Simulation summary

Formula	Space group	System	Functional	Remark	Computed lowest direct band-gap energy E_dir [eV]	observed
SnO2(0001) slab	P3_221	8.4 Å film	HSE06@PBE	-	3.538	bulk SnO2 (tetragonal, P42/mnm): band gap = 3.6 eV
Ga2CS(11-20) slab	R3m	5.3 Å film	HSE06@PBE	-	1.273	-
cotunnite-type BaH2(001) slab	-	11.6 Å film	HSEsol	-	3.429	-
CaBiS2F	P4/nmm	2D form, 2 layers	HSE06@PBE	doubtful: the k-points may have missed a band edge, or a crossing of bands	0.906	-
ThCl4(110) slab	I4_1/amd	14.9 Å film	HSE03	-	5.065	-
In6As3SbP2	P31m	-	DFT (r2SCAN)	-	0.376	-
Bi3SbTe6	Pm	2D form, 2 layers	HSE06@PBE	-	0.803	-
GaS	R-3m	2D form, 2 layers	HSE06@PBE	-	2.974	GaS (3-layer polytype, R-3m): band gap = 2.55 eV (film, room-temperature photoluminescence)
BiSbTe3	R3m	2D form, 3 layers	PBE+D3(BJ)	-	0.345	-
MgPbSeTe(11-20) slab	R3m	4.3 Å film	DFT (LDA)	-	2.079	-
ordered Ge0.5Si0.5O2(110) slab	I4_1md	4.3 Å film	DFT-PBEsol	-	3.222	-
TaNbP2	Pc	(010) surface, 14.1 Å film	DFT (r2SCAN)	doubtful: the gap is so narrow that the bands may be crossed or inverted	0.178	-
orthorhombic BaBr2(001) slab	-	4.9 Å film	PBE0@PBE	-	7.037	-
rhombohedral LiNbO3	R3c	-	HSE06@PBE	-	5.493	smallest direct gap = 3.8 eV (single crystal, optical absorption)
alpha-SnSe	Pnma	2D form, 4 layers	rev-vdW-DF2	-	0.865	bulk SnSe (orthorhombic (GeS-type, Pnma)): smallest direct gap = 1.07 eV (single crystal, 20 K, photoreflectance)
corundum-type In2O3(0001) slab	R-3c	4.9 Å film	DFT (LDA)	-	1.066	bulk In2O3 (cubic bixbyite, Ia-3): band gap = 2.7 eV (single crystal, photoemission)